DFT results

barium indium oxide (BaIn2O4) in I41/amd, No. 141, on the lattice of BaAu2O4 by DFT-r2SCAN -> calculated minimum direct band gap 2.191 eV [measured: unstrained BaIn2O4 (monoclinic, P21/c): band gap 2.8 eV (powder, diffuse reflectance)]
yttrium aluminum nitride (YAlN2) in P3m1, No. 156, -3% uniaxial strain along [1-100] by DFT-HSE06 -> calculated minimum direct band gap 3.670 eV